DFT results

When NbW2Mo3 (C2/m, monoclinic) (biaxially strained by +0.8% in the (001) plane) is calculated with PBEsol, the density of states N(E) averaged over approximately E_F ± 0.2 eV is 0.480 states/eV per atom.
When Be12V (I4/mmm, tetragonal) (biaxially strained by +0.5% in the (001) plane) is calculated with PBEsol, the net magnetization is 0.03 Bohr magnetons per atom.
When magnesium metagermanate (MgGeO3) (R3m, rhombohedral) is calculated with LDA, the mean atomic volume is 11.6 A^3/atom. Experiment gives MgGeO3 (C2/c) a volume of 10.88 Å³/atom (293 K, diffraction).
We ran vdW-DF-C09 on Al3B5N8 (Imm2, orthorhombic) (pressurized to 4.5 GPa) (remark: doubtful) and found that its directional harmonic mean hole mass ⟨1/m_h*⟩⁻¹ is 1.198 m₀.
We ran PBEsol+D3(BJ) on Cd2Mg6S7Se (Cm, monoclinic) and found that its m_e* is 0.22 m₀.
We ran optB88-vdW on WMo3O12 (Pm, monoclinic) (remark: doubtful: it includes the strain energy of another functional's geometry) and found that its heat of formation is -2.21 eV atom⁻¹.
When InGe2NbO6 (P4/mmm, tetragonal) is calculated with HSE06@PBE, the calculated minimum direct band gap is 2.870 eV.
We ran PET-OMAD-S (machine-learned potential) on TiGe2TaO6 (Fm-3m) and found that its mean atomic volume is 12.0 A^3/atom.
When HfZr2CN2 (I4mm) (+0.8% biaxial strain in the (001) plane) is calculated with r²SCAN, the density of states N(E) averaged over approximately E_F ± 0.2 eV is 0.258 states/eV per atom.
When Li3VO4 (Pnma) (-3% uniaxial strain along [001]) is calculated with PET-OMAD-S+D3(BJ) (machine-learned potential), the strain energy is 1.009 meV atom⁻¹ and the σ_uniaxial (tensile > 0) is -0.944 GPa.
We ran PBE on LiNbP3O10H (C2, monoclinic) (remark: doubtful: it includes the strain energy of another functional's geometry) and found that its heat of formation is -1.97 eV atom⁻¹.
We ran PBE on LiLaZrTiO6 (P2/m, monoclinic) (remark: without LO-TO splitting) and found that its highest-frequency Γ mode without LO–TO splitting is 762 cm⁻¹.